Task: estimate the vdW-DF2 result for ZrNiGe (Pnma) (constrained to the TiNiGe lattice).
Answer: calculated band gap 0.00 eV

Q: What does GGA-PBEsol give for Pt$_{3}$Zn (Cmmm)?
A: The calculated band gap is 0.00 eV.

Task: estimate the SOGGA result for CsRbPdH$_{4}$ (P$\bar{4}$n2).
Answer: calculated band gap 3.03 eV

Task: estimate the HSE06 hybrid DFT result for ordered Sc$_{0.5}$Ga$_{0.5}$N (P2/m) ((100) biaxial strain, ε$_{∥}$ = +2.4%, ε$_{⊥}$ = 0).
Answer: calculated band gap 2.38 eV

Task: estimate the PBEsol0 result for ordered In$_{0.5}$Al$_{0.5}$P$_{0.25}$As$_{0.75}$ (P$\bar{4}$m2) (constrained to the In$_{2}$Al$_{2}$PSb$_{3}$ lattice) (remark: doubtful: the run may have ended in a false, metastable or unconverged electronic or spin state).
Answer: calculated band gap 0.00 eV

Q: What does DD-r²SCANH give for ordered Mg$_{0.5}$Zn$_{0.5}$S (P$\bar{4}$m2)?
A: The calculated band gap is 4.51 eV.

Task: estimate the HSE06@PBE result for AuCl (I4$_{1}$/amd) (under biaxial strain of +3% in the (001) plane).
Answer: calculated band gap 2.69 eV

Task: estimate the HSE06 hybrid DFT result for Cd$_{6}$SeTe$_{5}$ (P$\bar{4}$m2) (constrained to the Hg$_{6}$SeTe$_{5}$ lattice).
Answer: calculated band gap 1.49 eV

Task: estimate the GGA-PBEsol result for SrAg$_{2}$PbCl$_{6}$ (R$\bar{3}$) (uniaxial [1$\bar{1}$00] strain of -1.5%).
Answer: calculated band gap 3.10 eV

Q: What does TPSSh give for ZrRhP (F$\bar{4}$3m)?
A: The calculated band gap is 1.83 eV.

Q: What does HSE06 hybrid DFT give for LiZrPtGa (F$\bar{4}$3m)?
A: The calculated band gap is 1.81 eV.

Task: estimate the GGA-PBEsol result for TaInF6 (Fm-3m).
Answer: calculated band gap 3.60 eV

Q: What does DD-r²SCANH give for rocksaline MgMoN$_{2}$?
A: The calculated band gap is 1.25 eV.

Task: estimate the GGA-PBEsol result for Zr$_{2}$VMo$_{2}$ (R$\bar{3}$m).
Answer: calculated band gap 0.00 eV

Task: estimate the HSE06 hybrid DFT result for zinc-blende AlAs (F-43m).
Answer: calculated band gap 2.10 eV
As measured, it has a band gap of 2.1 eV (zinc blende, photoresponse of surface barrier contact).

Q: What does HSE06 hybrid DFT give for W$_{2}$Re (Cmmm)?
A: The calculated band gap is 0.00 eV.

Task: estimate the HSE06 hybrid DFT result for Si$_{7}$C (Pmm2) (uniaxial [100] strain of -2.4%).
Answer: calculated band gap 0.00 eV

Task: estimate the HSE06 hybrid DFT result for SiC (Imm2) (under biaxial strain of +1.5% in the (010) plane).
Answer: calculated band gap 1.21 eV
As measured, unstrained SiC (hexagonal, P63mc) has a band gap of 3.0 eV (293 K).

Q: What does evGW0@r²SCAN give for HfAuIn (F$\bar{4}$3m)?
A: The calculated band gap is 0.61 eV.

Q: What does DD-PBE0 give for hexagonal La$_{2}$O$_{3}$ (under +3.6% shear between [0001] and [11$\bar{2}$0])?
A: The calculated band gap is 5.67 eV.
Measurements on unstrained La2O3 (P-3m1) find a band gap of 6.0 eV (indirect, approximate).

Q: What does DD-r²SCANH+SOC give for K$_{2}$Se (Pnma)?
A: The calculated band gap is 3.99 eV.

Q: What does HSE06 hybrid DFT give for ordered Sc$_{0.5}$In$_{0.25}$Al$_{0.25}$N (Pm)?
A: The calculated band gap is 2.93 eV.

Task: estimate the r²SCAN+D3(BJ) result for 2H-NbSe$_{2}$ (P6$_{3}$/mmc) ((0001) biaxial strain, ε$_{∥}$ = +4.5%, ε$_{⊥}$ = 0).
Answer: calculated band gap 0.00 eV
Measurements on unstrained NbSe2 (2H, P63/mmc) find a band gap of 0 eV (a metal, no gap).

Task: estimate the r²SCAN+rVV10 result for ScZrRuRh (F$\bar{4}$3m).
Answer: calculated band gap 0.00 eV

Task: estimate the WC result for ZnInAsSe (R3m) (under biaxial strain of -0.5% in the (0001) plane) (remark: doubtful: the result may owe much to the strain of another method's geometry).
Answer: calculated band gap 0.00 eV

Q: What does HSE06 hybrid DFT give for ordered In$_{0.2}$Ga$_{0.8}$P$_{0.8}$Sb$_{0.2}$ (R3m)?
A: The calculated band gap is 0.60 eV.

Q: What does GGA-PBEsol give for HfTiMnAu (P4mm) (on the lattice of HfTiMnNi)?
A: The calculated band gap is 0.00 eV.

Task: estimate the GGA-PBEsol result for CsLiSe (P4$_{2}$/mmc).
Answer: calculated band gap 0.91 eV

Task: estimate the optB88-vdW result for HfZrCuZn (P4mm) (constrained to the HfZrPdZn lattice).
Answer: calculated band gap 0.00 eV

Q: What does mBJ give for MgCdZn$_{4}$Se$_{2}$Te$_{4}$ (C222)?
A: The calculated band gap is 2.29 eV.

Task: estimate the PBEsol+DMFT result for Sc$_{3}$CoIn$_{2}$ (P4/mmm) (under biaxial strain of -2.4% in the (110) plane).
Answer: calculated band gap 0.00 eV

Q: What does HSE06 hybrid DFT give for Ca$_{3}$AlO (Pm$\bar{3}$m) (uniaxial [110] strain of +1%)?
A: The calculated band gap is 0.00 eV.